We ran SevenNet-l3i5 (machine-learned potential) on BaCaZr₂O₆ (Pmm2, no. 25) and found that its V/N is 15.1 Å³ per atom.
When Si₅C₃Ge₂ (I4̄m2, no. 119) (ε_[001] = +2.4%, uniaxial) is calculated with PBE, the V/N is 14.2 Å³ per atom.
We ran r2SCAN on monoclinic hafnium(IV) oxide (P2₁/c, no. 14) and found that its V/N is 11.5 Å³ per atom. Experimentally, HfO2 (P21/c) has a volume of 11.53 Å³/atom (diffraction).
We ran PET-OMat-S (machine-learned potential) on ordered Cd₀.₅Hg₀.₅S (Pmm2, no. 25) and found that its V/N is 26.6 Å³ per atom.
We ran SevenNet-l3i5 (machine-learned potential) on MgLa₂TiO₆ (P4/mmm, no. 123) and found that its V/N is 12.2 Å³ per atom. Experimentally, MgLa2TiO6 (P21/c) has a volume of 12.10 Å³/atom (diffraction).
We ran SevenNet-0 (machine-learned potential) on HfSi3O8 (P3) and found that its V/N is 19.0 Å³ per atom.
We ran PBEsol on InGa2AlO6 (Cm) (+0.5% biaxial strain in the (001) plane) and found that its V/N is 11.2 Å³ per atom.
We ran r2SCAN on Al₂InGaSe₆ (P3̄m1, no. 164) and found that its V/N is 24.2 Å³ per atom.
We ran PBEsol on sodium lanthanum titanate (I4̄2m, no. 121) and found that its V/N is 11.4 Å³ per atom.
When BiSb₆ (C2/m, no. 12) is calculated with WC, the V/N is 30.0 Å³ per atom.
When Li₄TaIr₃O₈ (R3̄m, no. 166) is calculated with PET-OMat-S (machine-learned potential), the V/N is 10.0 Å³ per atom.
When Au3Zn (Pm-3m) is calculated with r2SCAN, the V/N is 16.7 Å³ per atom. As measured, Au3Zn (Cmce) has a volume of 16.26 Å³/atom (diffraction).
When beta-trisilicon tetranitride (P6₃/m, no. 176) (external pressure of 5 GPa) is calculated with MACE-MPA-0 (machine-learned potential), the V/N is 10.4 Å³ per atom. As measured, Si3N4 (P63/m) at ambient pressure has a volume of 10.42 Å³/atom (diffraction).
When Zr₂VRu₃Si₃ (Amm2, no. 38) (ε_[100] = -1.5%, uniaxial) is calculated with PET-OMat-S (machine-learned potential), the V/N is 15.2 Å³ per atom.
When La₂MnAuAl₆ (P4mm, no. 99) is calculated with PBE, the V/N is 20.9 Å³ per atom.
When As₄SeO (Pc, no. 7) (external pressure of 1 GPa) is calculated with LDA, the V/N is 18.5 Å³ per atom.
When hexagonal Na3Sb (P63/mmc) (at 2 GPa) is calculated with r2SCAN, the V/N is 26.8 Å³ per atom. As measured, Na3Sb (P63/mmc) at ambient pressure has a volume of 29.48 Å³/atom (diffraction).
We ran PET-OMAD-S (machine-learned potential) on CdSnSb₂ (R3m, no. 160) and found that its V/N is 34.3 Å³ per atom.
We ran SevenNet-0 (machine-learned potential) on GaAlNSb (P-6m2) and found that its V/N is 22.0 Å³ per atom.
We ran MACE-MPA-0 (machine-learned potential) on In₂GaAlO₆ (R3, no. 146) ((112̄0)-plane biaxial strain: +1.5%) and found that its V/N is 11.4 Å³ per atom.
When Fe2CoNi (R3m) is calculated with PET-OMat-S (machine-learned potential), the V/N is 11.3 Å³ per atom.
We ran PBE on La₂CuSi (P4/mmm, no. 123) and found that its V/N is 24.9 Å³ per atom.
We ran PBE on ordered In₁.₅Ga₀.₅O₃ (R3, no. 146) ((0001)-plane biaxial strain: +3%) and found that its V/N is 12.8 Å³ per atom.
We ran MACE-MPA-0 (machine-learned potential) on NaBiS2 (P4/mmm) and found that its V/N is 23.4 Å³ per atom.
We ran PET-OMat-S (machine-learned potential) on Ba₂SnTiO₆ (P4/mmm, no. 123) and found that its V/N is 13.9 Å³ per atom.
When stannous sulfide (Cmce, no. 64) is calculated with LDA, the V/N is 23.6 Å³ per atom. Measurements on SnS (Pnma) find a volume of 24.19 Å³/atom (diffraction).
We ran PBEsol on Cr₃Hf₂ZrN₆ (Amm2, no. 38) (external pressure of 8 GPa) and found that its V/N is 10.0 Å³ per atom.
When lithium bismuthate (R3̄, no. 148) is calculated with PBE, the V/N is 13.0 Å³ per atom.
When WNbSe2Te2 (P3m1) is calculated with PBE+D3(BJ), the V/N is 22.7 Å³ per atom.
When ScB₅N₆ (P6̄2m, no. 189) is calculated with r²SCAN+D3(BJ), the V/N is 9.5 Å³ per atom.
We ran LDA on SnGe9 (Imm2) (+0.8% uniaxial strain along [001]) and found that its V/N is 23.8 Å³ per atom.
When In3Ga3P2As4 (Pm) is calculated with vdW-DF, the V/N is 27.4 Å³ per atom.